isotropic Eliashberg theory in r2SCAN gives ZrNbAl6 (space group Fm-3m) (spin-orbit: if heavy) an isotropic Eliashberg Tc of 3.0 K.
Experiment gives TaNb2Sn (Pm-3n) a superconducting temperature of 16.4 K. Eliashberg theory (on r2SCAN's linear response, with PBEsol's spin-orbit correction) predicts that TaNb2Sn (space group Ama2) (spin-orbit: if heavy) has an isotropic Eliashberg Tc of 16.2 K, a Tc (anisotropic Eliashberg, r2SCAN, any SOC correction included) of 17.2 K, an electron-phonon coupling strength of 1.54, a logarithmic moment ω_log of the Eliashberg spectral function at the r2SCAN level, after any spin-orbit correction of 12.0 meV, a r2SCAN electronic specific heat coefficient γ, including any spin-orbit correction of 27.99 mJ/(mol K²) and a clean-limit λL (r2SCAN, SOC-corrected where applicable) of 97 nm.
isotropic Eliashberg theory in r2SCAN gives tetragonal In4LiSe5 (space group I4/m, #87) an isotropic Eliashberg Tc of 5.0 K.
isotropic Eliashberg theory in r2SCAN predicts that ScZrP2 (space group P4/mmm) (spin-orbit: if heavy) has an isotropic Eliashberg Tc of 0.2 K.
isotropic Eliashberg theory in r2SCAN gives rhombohedral C2NbTi (space group R-3m, #166) an isotropic Eliashberg Tc of 5.0 K.
Eliashberg theory (on r2SCAN's linear response, with PBEsol's spin-orbit correction) predicts that cubic Pt3RhSc4 (space group Im-3m, #229) (spin-orbit: if heavy) has an isotropic Eliashberg Tc of 0.3 K, a Tc (anisotropic Eliashberg, r2SCAN, any SOC correction included) of 0.4 K, an electron-phonon coupling strength of 0.44, a logarithmic moment ω_log of the Eliashberg spectral function at the r2SCAN level, after any spin-orbit correction of 7.4 meV, a r2SCAN electronic specific heat coefficient γ, including any spin-orbit correction of 14.51 mJ/(mol K²) and a clean-limit λL (r2SCAN, SOC-corrected where applicable) of 38 nm.
isotropic Eliashberg theory in r2SCAN gives Nd2Zn6Ge3 (space group P-62m) an isotropic Eliashberg Tc of 0.0 K.
Measurements on As2LaRu2 (I4/mmm) find a superconducting temperature of 7 K (the onset of the transition, by magnetic susceptibility, on a polycrystal). isotropic Eliashberg theory in r2SCAN gives tetragonal As2LaRu2 (space group I4/mmm, #139) an isotropic Eliashberg Tc of 6.2 K.
isotropic Eliashberg theory in PBEsol gives orthorhombic Nb4NiZr4 (space group Cmcm, #63) (remark: relaxed again into space group Fmmm) an isotropic Eliashberg Tc of 11.6 K.
isotropic Eliashberg theory in r2SCAN gives rhombohedral elemental phosphorus an isotropic Eliashberg Tc of 1.0 K.
isotropic Eliashberg theory in r2SCAN gives orthorhombic Er2Ni2Si3 (space group Cmcm, #63) an isotropic Eliashberg Tc of 0.1 K.
isotropic Eliashberg theory in r2SCAN predicts that monoclinic PdS6V2 (space group C2/m, #12) (spin-orbit: if heavy) has an isotropic Eliashberg Tc of 0.0 K.
isotropic Eliashberg theory in r2SCAN gives rhombohedral B2Mg3O2 (space group R-3m, #166) (spin-orbit: if heavy) an isotropic Eliashberg Tc of 10.3 K.
isotropic Eliashberg theory in r2SCAN predicts that trigonal S5Sc6Se (space group P-3m1, #164) has an isotropic Eliashberg Tc of 3.2 K.
isotropic Eliashberg theory in r2SCAN predicts that cubic S8Tm6Y (space group Fm-3m, #225) has an isotropic Eliashberg Tc of 0.3 K.
isotropic Eliashberg theory in r2SCAN predicts that orthorhombic C2Mo2Ti (space group Cmcm, #63) has an isotropic Eliashberg Tc of 18.6 K.
isotropic Eliashberg theory in r2SCAN predicts that cubic AlNb6Ta (space group Pm-3, #200) has an isotropic Eliashberg Tc of 3.3 K.
isotropic Eliashberg theory in r2SCAN gives rhombohedral PbSn2Sr (space group R-3m, #166) an isotropic Eliashberg Tc of 3.3 K.
isotropic Eliashberg theory in r2SCAN gives ZrIn2 (space group I41/amd) an isotropic Eliashberg Tc of 0.0 K.
isotropic Eliashberg theory in r2SCAN gives Zr3AlC (space group Cmcm) an isotropic Eliashberg Tc of 0.5 K.
isotropic Eliashberg theory in PBEsol predicts that trigonal C3Cl2Nb2Ti2 (space group P-3m1, #164) has an isotropic Eliashberg Tc of 1.9 K.
isotropic Eliashberg theory in r2SCAN predicts that hexagonal AlOs3Sc2 (space group P63/mmc, #194) has an isotropic Eliashberg Tc of 7.8 K.
isotropic Eliashberg theory in r2SCAN predicts that tetragonal B2CPmPt2 (space group I4/mmm, #139) has an isotropic Eliashberg Tc of 1.1 K.
isotropic Eliashberg theory in r2SCAN predicts that Tc9Ni (space group Amm2) (spin-orbit: if heavy) has an isotropic Eliashberg Tc of 12.9 K.